We ran r²SCAN on LiAgGa$_{2}$Se$_{3}$Te (space group P1, no. 1) (on the lattice of LiAgAl2Se3Te) (remark: without LO-TO splitting) and found that its highest zone-center phonon frequency is 330 cm-1. When Cs$_{4}$Ca$_{2}$Te$_{3}$S (space group Cm, no. 8) (+3% shear strain between [001] and [010]) is calculated with GGA-PBEsol (remark: without LO-TO splitting), the highest zone-center phonon frequency is 278 cm-1. When LaRhAs (space group I4$_{1}$md, no. 109) (-2.25% biaxial strain in the (001) plane) is calculated with HSE (remark: without LO-TO splitting), the highest zone-center phonon frequency is 254 cm-1. We ran r²SCAN on BeTe (space group P42/mnm) (remark: without LO-TO splitting) and found that its highest zone-center phonon frequency is 504 cm-1. Measurements on BeTe (F-43m) find a highest zone-centre phonon of 461 cm⁻¹ (film, Raman scattering). When K$_{2}$CuCl (space group Cmcm, no. 63) is calculated with r²SCAN (remark: without LO-TO splitting), the highest zone-center phonon frequency is 238 cm-1. When L12-ordered Au$_{3}$Cu (-4.5% uniaxial strain along [111], other dimensions held) is calculated with r²SCAN (remark: without LO-TO splitting), the highest zone-center phonon frequency is 185 cm-1. We ran GGA-PBEsol on TiTaW$_{6}$ (space group Amm2, no. 38) (remark: without LO-TO splitting) and found that its highest zone-center phonon frequency is 302 cm-1. When HfRu$_{2}$Si$_{2}$ (space group I4/mmm, no. 139) is calculated with HSE (remark: without LO-TO splitting), the highest zone-center phonon frequency is 522 cm-1. When HfZrMn$_{4}$ (space group F$\bar{4}$3m, no. 216) (+1% uniaxial strain along [110], other dimensions held) is calculated with GGA-PBEsol (remark: without LO-TO splitting), the highest zone-center phonon frequency is 324 cm-1. We ran GGA-PBEsol on W2Ga (space group I4/mcm) (remark: without LO-TO splitting) and found that its highest zone-center phonon frequency is 340 cm-1. When In3Al3As2Sb4 (space group P3m1) is calculated with r²SCAN (remark: without LO-TO splitting), the highest zone-center phonon frequency is 351 cm-1. We ran r²SCAN on BaPb$_{3}$O$_{4}$ (space group I4mm, no. 107) (remark: without LO-TO splitting) and found that its highest zone-center phonon frequency is 466 cm-1. We ran r²SCAN+D3(BJ) on SnPtS$_{2}$Se$_{2}$ (space group P$\bar{3}$m1, no. 164) (-2% biaxial strain in the (0001) plane) (remark: without LO-TO splitting) and found that its highest zone-center phonon frequency is 360 cm-1. We ran HSE on TiNb$_{5}$ (space group C2/m, no. 12) (remark: without LO-TO splitting) and found that its highest zone-center phonon frequency is 207 cm-1. We ran r²SCAN on TiRuNiAl (space group F-43m) (remark: without LO-TO splitting) and found that its highest zone-center phonon frequency is 328 cm-1. We ran PET-MAD-S 1.6 (machine-learned potential) on ZrPdIn$_{5}$ (space group P4/mmm, no. 123) (remark: without LO-TO splitting) and found that its highest zone-center phonon frequency is 170 cm-1. We ran rev-vdW-DF2 on BaSeS (space group Cmcm, no. 63) (remark: without LO-TO splitting) and found that its highest zone-center phonon frequency is 355 cm-1. We ran r²SCAN on In$_{2}$Ga$_{2}$NSb$_{3}$ (space group P3m1, no. 156) (remark: without LO-TO splitting) and found that its highest zone-center phonon frequency is 530 cm-1. We ran r²SCAN on SrCoO$_{6}$Br (space group P312, no. 149) (-1% uniaxial strain along [0001]) (remark: without LO-TO splitting) and found that its highest zone-center phonon frequency is 716 cm-1. When Mg$_{2}$Pd$_{2}$Al (space group Immm, no. 71) is calculated with GGA-PBEsol (remark: without LO-TO splitting), the highest zone-center phonon frequency is 375 cm-1. When VRuPtAu (space group Pmmm, no. 47) (-3% biaxial strain in the (100) plane) is calculated with r²SCAN (remark: doubtful; without LO-TO splitting), the highest zone-center phonon frequency is 233 cm-1. We ran SevenNet-l3i5+D3(BJ) (machine-learned potential) on Ca2Zn4S2TeSe3 (space group C2) (remark: without LO-TO splitting) and found that its highest zone-center phonon frequency is 289 cm-1. When CdAu$_{2}$Sn (space group Fm$\bar{3}$m, no. 225) is calculated with vdW-DF-cx (remark: without LO-TO splitting), the highest zone-center phonon frequency is 110 cm-1. When In$_{4}$AlP$_{3}$Sb$_{2}$ (space group Imm2, no. 44) (at 8 GPa) is calculated with GGA-PBEsol (remark: without LO-TO splitting), the highest zone-center phonon frequency is 435 cm-1. We ran PET-OMat-S (machine-learned potential) on ScNiF6 (space group R-3) (remark: without LO-TO splitting) and found that its highest zone-center phonon frequency is 638 cm-1. We ran r²SCAN on Zr$_{4}$Fe$_{2}$Pt$_{2}$Bi$_{3}$Sb (space group C2, no. 5) (remark: without LO-TO splitting) and found that its highest zone-center phonon frequency is 242 cm-1. When Na$_{2}$H$_{2}$ClF$_{3}$ (space group Pm, no. 6) is calculated with GGA-PBEsol (remark: without LO-TO splitting), the highest zone-center phonon frequency is 2054 cm-1. We ran r²SCAN on Zn$_{5}$S$_{2}$SeTe$_{2}$ (space group Cm, no. 8) (+1% biaxial strain in the (001) plane) (remark: without LO-TO splitting) and found that its highest zone-center phonon frequency is 305 cm-1. When NbVAl2 (space group I4/mmm) is calculated with HSE (remark: without LO-TO splitting), the highest zone-center phonon frequency is 350 cm-1. We ran rVV10 on SbNS$_{2}$Cl$_{6}$ (space group Immm, no. 71) (remark: without LO-TO splitting) and found that its highest zone-center phonon frequency is 1465 cm-1. When Pd2PtSn (space group P4/mmm) is calculated with MACE-MPA-0 (machine-learned potential) (remark: without LO-TO splitting), the highest zone-center phonon frequency is 183 cm-1. When TaPt$_{5}$ (space group C2/m, no. 12) (+3% biaxial strain in the (001) plane, other dimensions held) is calculated with EAM (force field) (remark: without LO-TO splitting), the highest zone-center phonon frequency is 141 cm-1.